DFT results

crystal	symmetry	system	method	result	observed
LaNb2Ru3	P4/mmm	+2.4% biaxial strain in the (100) plane, other dimensions held	r²SCAN	density of states N(E) averaged over approximately EF ± 0.2 eV 0.634 states/eV per atom; energy relative to the unstrained structure 23.99 meV atom⁻¹; average in-plane normal stress (+ tensile, − compressive) 8.380 GPa	-
Co2NiAl3	C2/m	-4.5% biaxial strain in the (001) plane	r2SCAN+rVV10	density of states N(E) averaged over approximately EF ± 0.2 eV 0.408 states/eV per atom; energy relative to the unstrained structure 46.41 meV atom⁻¹; average in-plane normal stress (+ tensile, − compressive) -14.68 GPa	-
Ti₄GeC₂S	P6̄m2	with the lattice vectors of Hf₄GeC₂S	HSE06	density of states N(E) averaged over approximately EF ± 0.2 eV 0.404 states/eV per atom	-
TiPdIn	P6₃/mmc	with the lattice vectors of TiPdAl	PBEsol	density of states N(E) averaged over approximately EF ± 0.2 eV 0.661 states/eV per atom; unscreened plasma energy averaged over polarisation directions 4.625 eV; in-plane Drude plasma frequency 2.974 eV; free-carrier plasma energy in the c direction 6.817 eV; ρ0λ averaged over transport directions 10.48 10⁻¹⁶ Ω m²; ab-plane ρ × λ 23.07 10⁻¹⁶ Ω m²	-
CaAg₃Al₂	Cmmm	-	PBEsol	density of states N(E) averaged over approximately EF ± 0.2 eV 0.348 states/eV per atom; GH 42.41 GPa; Hill-averaged Young's modulus 108.8 GPa; unscreened plasma energy averaged over polarisation directions 5.444 eV; ρ0λ averaged over transport directions 14.14 10⁻¹⁶ Ω m²; isotropic Poisson ratio (VRH) 0.283	-
LaRhGa3	I4mm	-	r²SCAN	density of states N(E) averaged over approximately EF ± 0.2 eV 0.556 states/eV per atom	-
L10 FePt	P4/mmm	+2% uniaxial strain along [100]	r2SCAN+rVV10	density of states N(E) averaged over approximately EF ± 0.2 eV 0.644 states/eV per atom; average band velocity magnitude at EF 5.083 10⁵ m/s; spin polarization near the Fermi level -59.09 %; maximum atom-resolved spin moment 3.266 μ_B; energy relative to the unstrained structure 5.373 meV atom⁻¹; axial stress under uniaxial loading (tensile positive) 5.630 GPa	FePt (P4/mmm): ordered moment = 2.8 μB (for Fe, by neutron diffraction, on a bulk sample)
HfSnS2Te2	P-3m1	-	LDA	density of states N(E) averaged over approximately EF ± 0.2 eV 0.217 states/eV per atom; GH 25.56 GPa; Hill-averaged Young's modulus 64.35 GPa; stiffness matrix element C11 102.8 GPa; stiffness matrix element C12 29.74 GPa; stiffness matrix element C13 26.11 GPa	-
MoWGe4	Cmmm	-	HSE06	density of states N(E) averaged over approximately EF ± 0.2 eV 0.079 states/eV per atom	-
Heusler Co₂FeSi	-	(001) biaxial strain, ε = +1.5%	r2SCAN+SOC	density of states N(E) averaged over approximately EF ± 0.2 eV 0.194 states/eV per atom; maximum atom-resolved spin moment 3.102 μ_B; largest orbital moment magnitude on any atom 0.038 μ_B	unstrained Co2FeSi (L2_1 full Heusler, Fm-3m): ordered moment = 2.6 μB (for Fe, 300 K, XMCD at L2)
BaPtAs₂	Cmcm	-	r²SCAN	density of states N(E) averaged over approximately EF ± 0.2 eV 0.329 states/eV per atom	-
YRhInAl₄	P4/mmm	-	r²SCAN	density of states N(E) averaged over approximately EF ± 0.2 eV 0.239 states/eV per atom	-
ReB2-type RuB₂	-	uniaxial strain ε = -1% along [0001]	r2SCAN-L	density of states N(E) averaged over approximately EF ± 0.2 eV 0.380 states/eV per atom; energy relative to the unstrained structure 1.999 meV atom⁻¹; axial stress under uniaxial loading (tensile positive) -7.380 GPa	-
In2Ga2N3As	Pmm2	-	HSE06	density of states N(E) averaged over approximately EF ± 0.2 eV 0.083 states/eV per atom; GH 53.58 GPa; Hill-averaged Young's modulus 140.9 GPa; isotropic Poisson ratio (VRH) 0.315; empirical Vickers hardness estimate 8.091 GPa; isotropic aggregate VP 5.574 km s⁻¹	-
NiSbO₂	C222₁	-	v2-sregTM	density of states N(E) averaged over approximately EF ± 0.2 eV 0.128 states/eV per atom; spin polarization near the Fermi level -73.12 %; maximum atom-resolved spin moment 0.968 μ_B	-
V2CuAl	P4/mmm	-	r²SCAN	density of states N(E) averaged over approximately EF ± 0.2 eV 0.811 states/eV per atom; average band velocity magnitude at EF 3.352 10⁵ m/s; unscreened plasma energy averaged over polarisation directions 4.949 eV; in-plane Drude plasma frequency 5.627 eV; free-carrier plasma energy in the c direction 3.186 eV; ρ0λ averaged over transport directions 8.325 10⁻¹⁶ Ω m²	-